{"compound": "HfZr2N3", "space_group": "Immm", "system": "(010) facet, slab thickness = 9.1 Å", "method": "GGA-PBE", "N(E) within ~0.2 eV of EF [states/eV per atom]": 0.400}
{"compound": "6H-zinc(II) sulfide", "system": "(10-10) facet, slab thickness = 11.1 Å", "method": "r²SCAN+D3(BJ)-ATM", "electron affinity (EA) [eV]": 4.02, "observed": "ZnS (phase not stated): electron affinity = 3.9 eV (300 K)"}
{"compound": "Ta3N5", "space_group": "Cmcm", "method": "LDA", "remark": "doubtful: it includes the strain energy of another functional's geometry", "enthalpy of formation [eV atom⁻¹]": -1.37, "observed": "formation enthalpy = -849.8 kJ/mol, or -1.101 eV/atom (powder, high-temperature oxide melt drop solution calorimetry)"}
{"compound": "chalcopyrite BeSnP2", "system": "(110) facet, slab thickness = 3.8 Å", "method": "HSE06@PBE", "ionization potential (IP) [eV]": 5.82}
{"compound": "GaAl2As3", "space_group": "P3m1", "method": "HSE06@PBE", "computed minimum direct band gap [eV]": 1.861}
{"compound": "TaSn2S3Se3", "system": "As_S defect (site 1 of 3) in a sheet, 1 in every 9 substituted", "method": "SevenNet-l3i5 (machine-learned potential)", "energy of substitution [eV]": 1.03}
{"compound": "GeFe2O4", "space_group": "I41/amd", "system": "Ga_Ge defect, 1 in every 4 substituted", "method": "vdW-DF2", "remark": "doubtful: it includes the strain energy of another functional's geometry", "energy of substitution [eV]": -1.62}
{"compound": "SrGa2In2", "space_group": "Imm2", "system": "(010) facet, slab thickness = 9.8 Å", "method": "GGA-PBE", "E_surf [J m-2]": 0.47}
{"compound": "BaAlBO3F2", "space_group": "P-62c", "method": "LDA", "computed largest Eg near the Fermi energy [eV]": 6.189, "computed occupied-unoccupied gap [eV]": 6.189, "observed": "optical gap = 7.52 eV (UV absorption edge)"}
{"compound": "ordered GaSe0.5S0.5", "space_group": "Pmn21", "system": "(110) facet, slab thickness = 10.4 Å", "method": "PBE0@PBE", "computed minimum direct band gap [eV]": 2.897}
{"compound": "alpha-aluminum trifluoride", "space_group": "R-3c", "system": "Va_F× defect, supercell of 32 atoms, under aluminum-rich conditions", "method": "GGA-PBE", "formation energy E_f [eV]": 2.02}
{"compound": "anatase-type iridium dioxide", "system": "Ir_i× defect, supercell of 30 atoms, under oxygen-rich conditions", "method": "r²SCAN", "formation energy E_f [eV]": 5.63}
{"compound": "ordered TaAs0.75P0.25", "space_group": "C2", "method": "GGA-PBEsol", "atomic volume [Å³ per atom]": 16.7}
{"compound": "cubic diamond (carbon)", "system": "(110) facet, slab thickness 6.3 Å, H-passivated", "method": "r²SCAN", "electron affinity (EA) [eV]": 0.64}
{"compound": "GeSb2Se2Te2", "space_group": "R-3m", "method": "SevenNet-l3i5 (machine-learned potential)", "C44 [GPa]": 12.32, "Poisson's ratio (Hill)": 0.384, "aggregate compressional wave velocity VP [km s⁻¹]": 3.243, "polycrystalline transverse sound velocity [km s⁻¹]": 1.407, "elastic-constant Debye temperature TD [K]": 156.1}
{"compound": "3R-copper indium oxide", "system": "(10-10) facet, slab thickness = 3.8 Å", "method": "SCAN", "E_vac − EF [eV]": 5.62}
{"compound": "Sb2O2BrI", "space_group": "P4mm", "system": "sheet, 2 layers", "method": "PBE+D3(BJ)", "remark": "doubtful", "electron affinity (EA) [eV]": 5.35}
{"compound": "face-centered cubic barium metal", "system": "(111) facet, slab thickness = 10.7 Å", "method": "LDA", "E_surf [J m-2]": 0.39}
{"compound": "SnGe2O6", "space_group": "C222", "method": "LDA", "enthalpy of formation [eV atom⁻¹]": -1.73}
{"compound": "VMo3Te5S3", "space_group": "Pm", "method": "r²SCAN+D3(BJ)", "atomic volume [Å³ per atom]": 22.4}
{"compound": "CoNi", "space_group": "R-3m", "system": "(10-10) facet, slab thickness = 3.5 Å", "method": "GGA-PBEsol", "mean nearest-neighbour (NN) spacing [Å]": 2.350, "slab thickness between the outermost nuclei [Å]": 2.625, "minimum atomic pair distance r_min [Å]": 2.302}
{"compound": "MgZnPI", "space_group": "P3m1", "system": "(11-20) facet, slab thickness = 6.4 Å", "method": "HSE06", "ionization potential (IP) [eV]": 5.70}
{"compound": "D019 MoCo3", "system": "(0001) facet, slab thickness = 4.1 Å", "method": "GGA-PBE", "N(E) within ~0.2 eV of EF [states/eV per atom]": 1.303, "spin polarization near EF [%]": -48.54, "largest local magnetic moment (spin contribution) [μB]": 0.914}
{"compound": "InGaZnO4", "space_group": "R3m", "system": "neutral H interstitial, 28-atom cell, from the pure elements", "method": "GGA-PBE", "remark": "doubtful: it includes the strain energy of another functional's geometry", "formation energy E_f [eV]": 1.30}
{"compound": "GeBiSbSe4", "space_group": "R3m", "method": "rev-vdW-DF2", "length of lattice vector a [Å]": 4.066, "unit cell dimension c [Å]": 38.98}
{"compound": "CsCl-type VFe", "method": "GGA-PBE", "N(E) within ~0.2 eV of EF [states/eV per atom]": 1.296, "⟨vF⟩ [10⁵ m/s]": 2.859, "spin polarization near EF [%]": 61.52, "largest local magnetic moment (spin contribution) [μB]": 0.990, "observed": "ordered moment = 1.14 μB (CsCl type, ordered, for Fe, approximate, derived from sublattice moments of 80% ordered sample)"}
{"compound": "CoNiAl2", "space_group": "P4/mmm", "system": "(110) facet, slab thickness = 6.1 Å", "method": "GGA-PBE", "E_vac − EF [eV]": 4.78}
{"compound": "manganese aluminum boride MAB phase", "space_group": "Cmmm", "system": "(100) facet, slab thickness = 8.6 Å", "method": "GGA-PBEsol", "N(E) within ~0.2 eV of EF [states/eV per atom]": 0.624, "spin polarization near EF [%]": 15.60, "largest local magnetic moment (spin contribution) [μB]": 2.357}
{"compound": "ordered Cs0.25Rb0.75Cl", "space_group": "Im-3m", "method": "MACE-MPA-0 (machine-learned potential)", "atomic volume [Å³ per atom]": 33.4}
{"compound": "Mg2CdZnO4", "space_group": "Amm2", "method": "GGA-PBE", "electron effective mass m* [m_0]": 0.26}
{"compound": "β-silicon nitride", "system": "C_N defect (site 1 of 2), 1 in every 24 substituted", "method": "r²SCAN+rVV10", "total spin moment ms of the cell [μB]": 1, "largest local magnetic moment (spin contribution) [μB]": 0.402}
{"compound": "Na2ZnHfO4", "space_group": "C2/m", "system": "(010) surface, 6.3 Å film", "method": "r²SCAN", "electron affinity (EA) [eV]": 2.30}